Simulation summary

compound; symmetry; case; functional; remark; calculated Eg [eV]; experiment
ThCs2Cl4IBr; Cm, #8; -; DD-PBE0; -; 6.86; -
LiGeAs; R-3m, #166; -; LDA; -; 0.00; -
ZrHfS3Te; P3m1, #156; -; optB88-vdW; -; 0.00; -
Ge3P4; P31c, #159; -; N12; -; 0.74; -
Sr2WO5; C2/c; -2.4% biaxial strain in the (001) plane; HSE06; -; 3.95; unstrained Sr2WO5 (Pna21): band gap 4.0 eV (powder, UV-vis diffuse reflectance)
Mg4NaSb3; P4/mmm, #123; pressurized to 2 GPa; QSGW; -; 0.73; -
CrCu5; Cmmm; -; HSEsol; not the ground state; 0.00; -
CuSrBaLiO4; Pmmm, #47; -; HSEsol; -; 1.99; -
SrMgS2O8; R-3; -; GW (G₀W₀@HSE06); -; 9.77; -
NbW4RuC6; P-6m2; -; HSE06; -; 0.00; -
LiMgBi; R-3m; -; HSE06; -; 1.32; LiMgBi (antifluorite type, F-43m): band gap 0.4 eV
Pt3SeS3Te2; P3m1, #156; (0001) biaxial strain, ε∥ = +2.4%, ε⊥ = 0; optB88-vdW; -; 0.00; -
GeSiO4; Cmmm, #65; (001) biaxial strain, ε∥ = -3%, ε⊥ = 0; HSE06; -; 6.14; -
PtAu4; I4/m; -; HISS; -; 0.00; -
CaSiSeO6; P312, #149; -; GW (G₀W₀@PBE); -; 5.75; -
CdZn5MgS7; Cm, #8; -; HSE06; -; 3.13; -